Simulation summary

According to WC, the (010) surface of Ge2N2O (Cmc21) (11.7 Å film) has an electron affinity (EA) of 4.80 eV.

Experiment gives bulk SiO2 (quartz, P3121) a band gap of 9.0 eV (approximate). According to hybrid DFT (HSE06), the (001) face of low cristobalite (SiO2) (5.2 Å film) has a theoretical band gap Eg of 5.04 eV.

According to DFT (PBE), CdZnSSe (#156) has a cell length a of 4.108 Å and a c lattice constant of 13.59 Å.

As measured, bulk SrTe (Fm-3m) has a smallest direct gap of 3.6 eV (optical spectroscopy). At the HSE06+D3(BJ) level, a (110)-oriented rock-salt SrTe surface (14.0 Å film) shows a theoretical band gap Eg of 2.26 eV.

At the hybrid DFT (HSE06) level, MnZnS2 (#156) (remark: not the ground state) shows a largest local magnetic moment (spin contribution) of 4.479 Bohr magnetons.

According to MACE-MPA-0 (machine-learned potential), NiHg2CdPb2 (#166) has a formation energy of 0.13 eV atom⁻¹.

According to rVV10, a 2D sheet of TiSTe (#156) (3 layers) has a cleavage energy Ecl of 0.43 J/m².

At the revTPSS level, Ti2HfVO8 (#6) (remark: doubtful: it includes the strain energy of another functional's geometry) shows a formation energy of -2.84 eV atom⁻¹.

At the DFT (r2SCAN) level, P substituting for Se (site 1 of 2) in Zn6Se3TeS2 (P2) (1 in 6) shows a theoretical max. energy gap near EF of 0.830 eV and a theoretical gap between the highest occupied and lowest unoccupied levels of 0.000 eV.

At the DFT (r2SCAN) level, ordered Si0.25Ge0.75 (#8) shows a ρ of 4.443 g/cm3, an average nearest-neighbour interatomic distance of 2.403 Å, a cell length a of 14.34 Å, a b lattice parameter of 3.969 Å, a c lattice constant of 6.507 Å and a lattice angle β of the conventional cell of 96.80 degrees.

At the DFT (PBE) level, Y2AsPO8 (#119) shows a hole effective mass mh* harmonically averaged over directions of 3.518 m_0.

According to DFT (PBEsol), Rh3Si2 (#164) has a mean density of states in a window of roughly ±0.4 eV centred on EF of 0.263 states/eV per atom.

At the RPBE level, a (010)-oriented WSiGe surface (#65) (11.9 Å film) (remark: doubtful: it includes the strain energy of another functional's geometry) shows a surface energy per unit area of 1.51 J/m².

At the rev-vdW-DF2 level, a 2D sheet of Hf3Se5S (#157) (1 layer) shows a cleavage energy Ecl of 0.30 J/m².

At the DFT (r2SCAN) level, a (100)-oriented film of MnO2 (about 9 Å thick, with S for the outermost O) shows a total magnetic moment per atom of 1.00 μB/atom.

At the PBE0@PBE level, a 2D sheet of BiSbTe3 (#12) (2 layers) shows a theoretical lowest direct bandgap of 1.212 eV.